## Zn2Ga2S5 (P1, No. 1)
HSE results
calculated minimum vertical gap between the valence and conduction bands: 2.84 eV
calculated band gap with SOC: 2.80 eV

## Y2Se3 (Pnma)
HSE results
calculated minimum vertical gap between the valence and conduction bands: 1.20 eV
calculated band gap with SOC: 1.06 eV

## Li2LaAlO4 (P3121, No. 152)
HSE results
calculated minimum vertical gap between the valence and conduction bands: 5.58 eV
ΔE vs. competing phases: 38 meV per atom

## ZnZr(PO4)2 (I-4m2, No. 119)
PBE0 results
calculated minimum vertical gap between the valence and conduction bands: 7.33 eV
ρ: 4.58 g/cm3
ΔE vs. competing phases: 49 meV per atom

## chalcopyrite magnesium silicon diphosphide
HSE results
calculated minimum vertical gap between the valence and conduction bands: 2.00 eV
expt.: band gap = 2.2 eV

## orthorhombic perovskite strontium metaplumbate
HSE results
calculated minimum vertical gap between the valence and conduction bands: 1.38 eV
expt.: band gap = 1.76 eV (optical)

## zinc(II) sulfate (P212121, No. 19)
HSE results
calculated minimum vertical gap between the valence and conduction bands: 6.27 eV
ρ: 3.68 g/cm3
ΔE vs. competing phases: 21 meV per atom
expt.: ZnSO4 (Pnma): density = 3.8 g/cm³

## HgBeTe2 (I-42d, No. 122)
HSE results
calculated minimum vertical gap between the valence and conduction bands: 1.89 eV
calculated band gap with SOC: 1.59 eV

## Mg3N6Te2 (C2/m, No. 12)
r2SCAN+rVV10 results
calculated minimum vertical gap between the valence and conduction bands: 2.16 eV

## Tl5GeS4 (C2/m, No. 12)
HSE results
calculated minimum vertical gap between the valence and conduction bands: 0.25 eV

## CuAl5O8 (F-43m, No. 216)
HSE results
calculated minimum vertical gap between the valence and conduction bands: 2.75 eV

## Rb5CuSb2 (R-3m, No. 166)
HSE results
calculated minimum vertical gap between the valence and conduction bands: 1.57 eV
calculated band gap with SOC: 1.29 eV